| Crystal | Symmetry | System | Method | Remark | Result | expt. |
|---|---|---|---|---|---|---|
| Ca₂In | Pnma | +1% biaxial strain in the (001) plane | r²SCAN | - | a 7.324 Å; lattice parameter b 5.423 Å; unit cell dimension c 9.882 Å; ρ 3.299 g cm⁻³; mean nearest-neighbour distance 3.272 Å; shortest Ca–neighbor distance in the first coordination shell 3.215 Å | Ca2In (Pnma): a = 7.275, b = 5.371, c = 9.99 Å (diffraction, on the paper's own axes) |
| Li₂Ga₂S₃Te | C2 | - | GGA-PBEsol | - | a 11.84 Å; lattice parameter b 5.648 Å; unit cell dimension c 5.862 Å; ρ 3.597 g cm⁻³; mean nearest-neighbour distance 2.357 Å; lattice angle β of the conventional cell 117.3 ° | - |
| Cr₂HfZr₂S₈ | C2/m | - | PBEsol+SOC | - | calculated bandgap energy 0.00 eV | - |
| NaAg₃HfS₄ | P4̄2m | - | GGA-PBEsol | - | volume 23.7 A^3/atom | - |
| stannite Cu₂ZnGeSe₄ | - | at 0.5 GPa | LDA | - | volume 20.8 A^3/atom | Cu2ZnGeSe4 (I-42m) at ambient pressure: volume 21.73 Å³/atom (diffraction) |
| Sn2Pt2S6TeSe | P1 | - | r2SCAN+D3(BJ) | - | ρ 6.408 g cm⁻³; mean nearest-neighbour distance 2.454 Å; a 6.634 Å; lattice parameter b 6.895 Å; unit cell dimension c 7.349 Å; average distance from the Sn site to the atoms in its nearest-neighbour shell 2.584 Å | - |
| BaRh₃Sn₂ | P6/mmm | - | LDA | doubtful: it includes the strain energy of another functional's geometry | formation enthalpy -0.50 eV atom⁻¹ | - |
| Hg₃ZnSTe₃ | R3m | - | GGA-PBEsol | - | volume 30.3 A^3/atom | - |
| C₅₂H₆₂Si₂ | P1̄ | at 3 GPa | rVV10 | doubtful: the cell isn't fully relaxed | volume 7.9 A^3/atom | C52H62Si2 (P-1) at ambient pressure: volume 9.86 Å³/atom (296 K, diffraction) |
| Co₂CuAl | P4/mmm | - | PBEsol+SOC | - | density of states N(E) averaged over approximately E_F ± 0.2 eV 1.160 states/eV per atom; maximum site-projected spin moment 0.953 μB; maximum absolute m_orb over all atomic sites 0.060 μB | - |
| ScHf2TaC4 | P2/m | - | r²SCAN | - | volume 12.1 A^3/atom | - |
| TiTaFeCo | F-43m | - | r²SCAN | - | density of states N(E) averaged over approximately E_F ± 0.2 eV 0.601 states/eV per atom; avg. Fermi velocity v_F 3.357 10⁵ m/s; spin polarization near E_F 61.70 %; Hill shear modulus 85.85 GPa; aggregate Young's modulus Y (VRH) 223.0 GPa; elastic constant C11 307.7 GPa | - |